Simulation summary

With DFT (PBEsol), we obtain for tetragonal BaAu2Ga2 (space group I4/mmm) ([001] axis strained uniaxially by +1.5%) (remark: without LO-TO splitting) a top zone-centre optical mode of 164 cm^-1. Calculations on trigonal SrMg5P4 (space group P-3m1) with DFT (PBEsol) (remark: without LO-TO splitting) yield a top zone-centre optical mode of 346 cm^-1. Calculations on wolframite-type ScNbO4 with PET-OMAD-S (machine-learned potential) (remark: without LO-TO splitting) yield a top zone-centre optical mode of 794 cm^-1. Calculations on Ta2W2Nb (space group I4mm) with PET-OMAD-S (machine-learned potential) (remark: without LO-TO splitting) yield a top zone-centre optical mode of 209 cm^-1. With PET-MAD-S 1.6 (machine-learned potential), we obtain for rhombohedral GaIn4As3P2 (space group R3m) (remark: without LO-TO splitting) a top zone-centre optical mode of 333 cm^-1. Calculations on tetragonal SrHfN2 (space group P4/nmm) with DFT (PBEsol) (remark: without LO-TO splitting) yield a top zone-centre optical mode of 737 cm^-1. With hybrid DFT (HSE06), we obtain for orthorhombic TaVGe (space group Fmmm) (remark: without LO-TO splitting) a top zone-centre optical mode of 313 cm^-1. With DFT (PBEsol), we obtain for LaY5Al4 (space group P4/mmm) (remark: without LO-TO splitting) a top zone-centre optical mode of 238 cm^-1. With PET-OMat-S (machine-learned potential), we obtain for orthorhombic La2NiZn (space group Amm2) (remark: without LO-TO splitting) a top zone-centre optical mode of 169 cm^-1. Calculations on Al4P3As (space group P-4m2) (+2% biaxial strain in the (001) plane) with DFT (r2SCAN) (remark: without LO-TO splitting) yield a top zone-centre optical mode of 453 cm^-1. In experiments on unstrained I (Cmce), the highest zone-centre phonon is 189.7 cm⁻¹ (Raman spectroscopy). With DFT (LDA), we obtain for monoclinic I (space group P2/c) ((001)-plane biaxial strain: +2%, cell clamped out of plane) (remark: without LO-TO splitting) a top zone-centre optical mode of 149 cm^-1. With PBEsol+D3(BJ), we obtain for cubic AgSnSb (space group F-43m) (remark: without LO-TO splitting) a top zone-centre optical mode of 123 cm^-1. Calculations on triclinic Ba4Sn2SeS7 (space group P1) with PET-OMat-S (machine-learned potential) (remark: without LO-TO splitting) yield a top zone-centre optical mode of 346 cm^-1. Calculations on hexagonal Ti5Ta (space group P-62m) with DFT (PBEsol) (remark: without LO-TO splitting) yield a top zone-centre optical mode of 274 cm^-1. Calculations on rhombohedral In2Al3Sb4As (space group R3m) with PET-OMAD-S (machine-learned potential) (remark: without LO-TO splitting) yield a top zone-centre optical mode of 346 cm^-1. With DFT (r2SCAN), we obtain for Ba2AuAs (space group Fm-3m) (on the lattice of Ba2AuSb) (remark: without LO-TO splitting) a top zone-centre optical mode of 78 cm^-1. With DFT (PBEsol), we obtain for monoclinic YAgSn2S4 (space group P2/m) (ε = +2% along [001], all other strain components zero) (remark: without LO-TO splitting) a top zone-centre optical mode of 274 cm^-1. Calculations on orthorhombic Sc2HfN (space group Immm) ((001) plane strained biaxially by -2.4%) with PET-OMat-S (machine-learned potential) (remark: without LO-TO splitting) yield a top zone-centre optical mode of 548 cm^-1. With PET-OMat-S (machine-learned potential), we obtain for BaInAlGe2 (space group P3m1) (remark: without LO-TO splitting) a top zone-centre optical mode of 217 cm^-1. With PET-OMAD-S (machine-learned potential), we obtain for tetragonal Ti2Pt2SnSi (space group P-4m2) (remark: without LO-TO splitting) a top zone-centre optical mode of 325 cm^-1. Calculations on rhombohedral YSc2AlN4 (space group R-3m) (under 3 GPa pressure) with hybrid DFT (HSE06) (remark: without LO-TO splitting) yield a top zone-centre optical mode of 714 cm^-1. Calculations on tetragonal La2NiP2 (space group I4/mmm) with DFT (LDA) (remark: without LO-TO splitting) yield a top zone-centre optical mode of 447 cm^-1. Calculations on orthorhombic Nb5Pd (space group Cmmm) ((010) plane strained biaxially by -1%) with DFT (r2SCAN) (remark: without LO-TO splitting) yield a top zone-centre optical mode of 246 cm^-1. With DFT (r2SCAN), we obtain for monoclinic AgPbBi (space group C2/m) (remark: doubtful: the cells may differ in a second way, such as a distortion that only some of them made, so their differences needn't come from the stated change; without LO-TO splitting) a top zone-centre optical mode of 111 cm^-1.